First-principles data

[r2SCAN] rhombohedral Ta6C3N in R3: a-axis lattice constant = 5.407 Å, lattice constant c = 15.05 Å, theoretical density = 14.85 g/cm3, average nearest-neighbor distance ⟨dNN⟩ = 2.150 Å
[r²SCAN+rVV10] trigonal Ti2ZrSe5Te in P3m1, (0001) in-plane biaxial strain of -3%: a-axis lattice constant = 3.564 Å, lattice constant c = 18.98 Å, theoretical density = 5.643 g/cm3, average nearest-neighbor distance ⟨dNN⟩ = 2.603 Å, shortest Se–neighbor distance in the first coordination shell = 2.516 Å, maximum first-shell Se–neighbour separation r_max = 2.654 Å
[r2SCAN] tetragonal Sr2Mg5Si3 in P4mm: a-axis lattice constant = 4.489 Å, lattice constant c = 11.88 Å, theoretical density = 2.643 g/cm3, average nearest-neighbor distance ⟨dNN⟩ = 2.799 Å
[HSE06] rhombohedral TeO3 in R-3c: a-axis lattice constant = 4.959 Å, lattice constant c = 13.01 Å, theoretical density = 6.317 g/cm3, average nearest-neighbor distance ⟨dNN⟩ = 1.905 Å, shortest O–neighbor distance in the first coordination shell = 1.905 Å, maximum first-shell O–neighbour separation r_max = 1.905 Å [lab value: a = 4.908, c = 13.061 Å (diffraction), density = 5.07 g/cm³]
[r2SCAN] tetragonal Pb3ZrTi2O9 in P4/mmm: a-axis lattice constant = 4.035 Å, lattice constant c = 11.98 Å, theoretical density = 8.109 g/cm3, average nearest-neighbor distance ⟨dNN⟩ = 2.136 Å, shortest Zr–neighbor distance in the first coordination shell = 2.017 Å, maximum first-shell Zr–neighbour separation r_max = 2.135 Å
[r2SCAN] orthorhombic BaSrCuP2 in Cmc21: a-axis lattice constant = 4.140 Å, length of lattice vector b = 17.63 Å, lattice constant c = 7.457 Å, theoretical density = 4.276 g/cm3, average nearest-neighbor distance ⟨dNN⟩ = 2.638 Å, shortest Sr–neighbor distance in the first coordination shell = 3.087 Å
[r²SCAN+rVV10] orthorhombic TaCoSe5 in Cmcm: a-axis lattice constant = 3.385 Å, length of lattice vector b = 12.30 Å, lattice constant c = 14.00 Å, theoretical density = 7.236 g/cm3, average nearest-neighbor distance ⟨dNN⟩ = 2.419 Å, shortest Se–neighbor distance in the first coordination shell = 2.345 Å
[r2SCAN] triclinic MoCo3SiGe3 in P1, 2.5 GPa: a-axis lattice constant = 4.647 Å, length of lattice vector b = 4.665 Å, lattice constant c = 4.675 Å, theoretical density = 8.502 g/cm3, average nearest-neighbor distance ⟨dNN⟩ = 2.347 Å, shortest Mo–neighbor distance in the first coordination shell = 2.433 Å